Computed values

Formula & Space group & Case & Functional & Remark & Result & observed \\
\hline
Hf2Au3Cu & P4mm & - & LDA & - & N(E) within ~0.2 eV of E_F 0.490 states/eV per atom & - \\
HfPdAgGa & F-43m & - & r2SCAN & without LO-TO splitting & top zone-centre optical mode 146 cm-1 & - \\
Sr4Mn4Sn3Ge & I4mm & - & LDA & not the ground state & N(E) within ~0.4 eV of E_F 0.980 states/eV per atom; spin polarization near the Fermi level -21.52 %; highest spin magnetic moment among all atomic sites 3.188 μB & - \\
Ta2Rh & I4/mcm & - & PBEsol & - & resistivity ρ at 300 K 56.4 μΩ-cm & - \\
TaHf2W3 & P4/mmm & - & PET-OMat-S (machine-learned potential) & - & G_VRH 42.42 GPa; VRH-averaged elastic modulus E 118.0 GPa; C11 230.4 GPa; C12 167.4 GPa; C13 149.6 GPa; C33 230.6 GPa & - \\
In2AlP2As & P3m1 & biaxially strained by -3% in the (0001) plane & HSE06 & - & theoretical electronic band gap 1.86 eV & - \\
Zr3FeZn2 & P4/mmm & - & PBEsol & - & atomic volume 17.0 Å^3/atom & - \\
Ca2AuMg & P4/mmm & - & OFR2 & - & N(E) within ~0.2 eV of E_F 0.794 states/eV per atom; mean Fermi speed 4.906 10⁵ m/s & - \\
ScRhPtAu & Pmmm & - & r²SCAN+SOC & - & N(E) within ~0.2 eV of E_F 0.746 states/eV per atom; mean Fermi speed 3.333 10⁵ m/s & - \\
BeAu2SiTe4 & I-4 & - & PBEsol & - & theoretical electronic band gap 0.22 eV & - \\
ordered SnS1.5Te0.5 & Pm & in the unit cell of W2S3Te & r²SCAN+D3(BJ) & without LO-TO splitting & top zone-centre optical mode 419 cm-1 & - \\
RbNaS & P4/nmm & +1% [001] uniaxial strain & PET-MAD-S 1.6 (machine-learned potential) & - & atomic volume 27.7 Å^3/atom & unstrained RbNaS (P4/nmm): volume = 27.78 Å³/atom (diffraction) \\
TaNbCo6Al4 & I4/mmm & -2.25% biaxial strain in the (001) plane & HSEsol & - & theoretical electronic band gap 0.00 eV & - \\
Ge2In2S5 & P-3m1 & - & r²SCAN+rVV10 & - & D_calc 4.490 g/cc; mean nearest-neighbor separation 2.529 Å; unit cell dimension a 3.733 Å; c-axis lattice parameter 16.41 Å; mean first-shell distance at the S site 2.592 Å & - \\
MnRu4Ga3 & R-3m & - & PET-OMat-S (machine-learned potential) & not the ground state & atomic volume 13.7 Å^3/atom & - \\
CaAgInSi2 & I-4m2 & - & HSE06 & - & E_form -0.16 eV/atom & - \\
Ni6In5Sn & R32 & - & MACE-MPA-0 (machine-learned potential) & - & E_form -0.07 eV/atom & - \\
Ti4CoPd & Cmmm & - & r2SCAN & - & E_form -0.31 eV/atom & - \\
Pt2AuCu & P4mm & - & PET-OMAD-S (machine-learned potential) & - & G_VRH 55.32 GPa; VRH-averaged elastic modulus E 152.3 GPa; C11 326.6 GPa; C12 137.5 GPa; C13 173.5 GPa; C33 241.5 GPa & - \\
Be3HgTe4 & P-43m & +1.5% biaxial strain in the (110) plane & PBEsol & - & atomic volume 25.5 Å^3/atom & - \\
BeZn2Te3 & P3m1 & pressurized to 2 GPa & PET-MAD-S 1.6+D3(BJ) (machine-learned potential) & - & atomic volume 25.1 Å^3/atom & - \\
Rh2ZnIn & P4/mmm & biaxially strained by +2% in the (110) plane & LDA & - & atomic volume 14.7 Å^3/atom & - \\
RbHgScF6 & P312 & +2.4% axial strain along [11-20] at fixed cross-section & vdW-DF-C09 & - & theoretical E_g (direct) 3.619 eV & - \\
Mg2Cd3Se2Te3 & Imm2 & pressurized to 4 GPa & PBEsol & doubtful & average high-frequency dielectric constant 6.931; n_avg (long-wavelength limit, mean over directions) 2.633 & - \\